crystal; space group; system; functional; remark; result; expt.
C49 zirconium disilicide; -; -; rev-vdW-DF2; -; mean atomic volume 16.7 Å³ per atom; volume 16.79 Å³/atom (diffraction)
antifluorite magnesium plumbide; -; -; DFT-PBE; -; bulk elastic modulus 35 GPa; bulk modulus 38.6 GPa (Voigt average from measured stiffnesses)
Fe2GeO4; Fd-3m; -; rVV10; -; Fe spin magnetic moment ms 3.40 μ_B; ordered moment 4.05 μB (for Fe, the largest amplitude of a modulated moment, at 1.8 K, by neutron diffraction, on a powder)
RbFeMo₂O₈ (rubidium iron molybdate); P3̄m1; -; BEEF-vdW; in its own antiferromagnetic order; net magnetic moment μ 0.00 μB per atom; -
rock-salt europium telluride; -; -; vdW-DF2; the same as its TO mode, since it is a metal in this method; long-wavelength LO phonon frequency ωLO 96.1 cm-1; EuTe (phase not stated): zone-centre LO phonon 145 cm⁻¹ (1.8 K, resonant Raman scattering)
tetragonal titanium beryllide; -; -; r²SCAN+D3; -; bulk elastic modulus 134 GPa; bulk modulus 136 GPa (ceramic, ultrasonic velocity)
hexagonal close-packed thallium; -; -; r²SCAN+rVV10; -; bulk elastic modulus 37 GPa; bulk modulus 36.4 GPa (isothermal)
Na₂CdGe₂S₆; Cc; at the r2SCAN geometry; LC-ωPBE; -; computed Eg (direct) 8.48 eV; -
wakefieldite (yttrium orthovanadate); -; at the r2SCAN+rVV10 geometry; DFT-r2SCAN; of the electrons alone, at long wavelengths; "refractive index n 1.99; birefringence δ 0.187"; refractive index 2.1 (tetragonal, single crystal, average index), size of the birefringence 0.23 (tetragonal, single crystal, at 589 nm)
CaMn₂O₄ marokite; -; -; vdW-DF3-opt2; -; formation energy from the elements -2.32 eV/atom; -
C15 HfCo2; Fd-3m; -; RPBE; -; a 6.950 angstrom; a = 6.898 Å (diffraction)
RhSi (rhodium silicide); P2₁/c; -; vdW-DF2; -; formation energy from the elements -0.46 eV/atom; RhSi (P213): formation enthalpy -122.17 kJ/mol, or -0.63312 eV/atom
sulvanite copper niobium sulfide; P4̄3m; -; optB88-vdW; -; a 5.500 angstrom; a = 5.5 Å (X-ray diffraction)
Be₃Al₂Si₆O₁₈ beryl; -; -; LAK; -; bulk elastic modulus 189 GPa; bulk modulus 170 GPa (beryl, single crystal, isothermal, single-crystal XRD compression)
wurtzite ZnO; P63mc; -; r²SCAN+rVV10; without LO-TO splitting; highest optical phonon frequency at Γ 549 cm-1; highest zone-centre phonon 551.7 cm⁻¹ (single crystal, 10 K, inelastic neutron scattering)
LaCuOS (lanthanum copper oxysulfide); P4/nmm; -; revTPSS; -; formation energy from the elements -2.06 eV/atom; -